We ran GGA-PBEsol on tetragonal BaNi2As2 (16 GPa) and found that its lattice parameter along the a axis is 4.063 Å, its lattice constant c is 9.852 Å, its ρ_calc is 8.261 g/cm^3, its mean NN distance is 2.484 Å, its minimum first-shell distance around Ba is 3.180 Å and its longest Ba bond length in the first coordination shell is 3.193 Å. As measured, BaNi2As2 (I4/mmm) at ambient pressure has a = 4.142 Å.
We ran PBE+U on KTl2MnF6 (potassium thallium manganese fluoride) (space group P-1, no. 2) and found that its ΔEf is -2.6 eV per atom.
When HfNb2TiC4 (space group C2/m) (+2.4% biaxial strain in the (001) plane) is calculated with MACE-MPA-0 (machine-learned potential), the volume per atom is 12 Å3/atom.
When intermetallic PdNi (space group P-6m2, no. 187) ((10-10) biaxial strain, ε = +0.75%) is calculated with GGA-PBE, the volume per atom is 13 Å3/atom.
We ran GGA-PBE on La2ScAlO6 (lanthanum scandium aluminum oxide) (space group P4/mmm, no. 123) and found that its hole eff. mass (directional harmonic avg.) is 0.767 m0.
We ran SevenNet-l3i5 (machine-learned potential) on Ga2Ru (space group P4/mmm) (remark: without LO-TO splitting) and found that its maximum zone-center phonon frequency (no LO-TO splitting) is 288 cm⁻¹.
When Ba2PdO3 (space group Immm) is calculated with WC, the electronic density of states near the Fermi level (within about 0.2 eV) is 0.158 states/eV per atom.
We ran MACE-MPA-0 (machine-learned potential) on RuMoSi4 (ruthenium molybdenum silicide) (space group Cmme, no. 67) and found that its ΔEf is -0.4 eV per atom.
When SnGe2SiO8 (space group Imm2) (at 4 GPa) is calculated with r2SCAN meta-GGA, the hole eff. mass (directional harmonic avg.) is 1.315 m0.
We ran revPBE on AgInPCl (space group P3m1) (+4.5% biaxial strain in the (10-10) plane, other dimensions held) and found that its elastic strain energy is 27.52 meV per atom and its ⟨σ∥⟩ (tension positive) is 2.885 GPa.
When ordered Ga0.5Al0.5N (space group P3m1, no. 156) (ordering with P3m1 symmetry, 38% of pairs unlike) is calculated with RPBE+D3, the calculated bandgap energy is 2.7 eV.
We ran GGA-PBE on MgZn3O4 (space group P3m1) (-1% uniaxial strain along [0001]) and found that its min. optical phonon freq. at Γ (imag. as negative) is 71.96 cm⁻¹.
We ran PET-MAD-S 1.6 (machine-learned potential) on α-quartz GeO2 and found that its volume per atom is 14 Å3/atom. Experimentally, it has a volume of 13.54 Å³/atom (298 K, diffraction).
We ran PET-OMat-S (machine-learned potential) on alumotantite (AlTaO4) ((100) biaxial strain, ε = -2%) and found that its volume per atom is 10 Å3/atom. Experimentally, unstrained AlTaO4 (Pbcn) has a volume of 10.06 Å³/atom (diffraction).
We ran MACE-MPA-0 (machine-learned potential) on Ga2CS (space group R3m) and found that its elastic constant C44 is 27.99 GPa, its polycrystalline Poisson's ratio ν (Hill average) is 0.266, its aggregate compressional wave velocity VP is 5.212 km/s, its vt (polycrystal) is 2.942 km/s and its ΘD (elastic) is 387.3 K.
We ran GGA-PBE on C1 Mo2 N2 Nb1 (space group Pm, no. 6) ((001) biaxial strain, ε = -1.2%) and found that its calculated bandgap energy is 0.0 eV.
When AuAlO2 (gold aluminum oxide) (space group P3m1, no. 156) is calculated with r2SCAN meta-GGA (remark: doubtful), the lattice constant c is 6.729 Å and the ⟨d⟩ from the Au site to its 4 NNs is 2.475 Å.
When Pb2ZrSnO6 (lead zirconium tin oxide) (space group P4/mmm, no. 123) (2.5 GPa) is calculated with GGA-PBE (remark: doubtful), the hole eff. mass (directional harmonic avg.) is 1.671 m0.
When intermetallic La6AgIn (space group P-6m2, no. 187) is calculated with MACE-MPA-0 (machine-learned potential), the volume per atom is 32 Å3/atom.
When As2 In3 P1 (space group P3m1, no. 156) is calculated with GGA-PBEsol, the volume per atom is 27 Å3/atom.
When thortveitite-type Mg2As2O7 is calculated with GGA-PBE, the ⟨d⟩ from the Mg site to its 6 NNs is 2.140 Å.
We ran GFN1-xTB (tight binding) on C3 Ge5 (space group P-43m, no. 215) and found that its volume per atom is 15 Å3/atom.
We ran GGA-PBEsol on C6 Si5 Sn1 (space group P3m1, no. 156) (+4.5% [0001] uniaxial strain) and found that its volume per atom is 12 Å3/atom.
We ran r2SCAN meta-GGA on intermetallic Ag3Al4 (space group I4/mmm, no. 139) (remark: doubtful) and found that its electronic density of states near the Fermi level (within about 0.2 eV) is 0.274 states/eV per atom.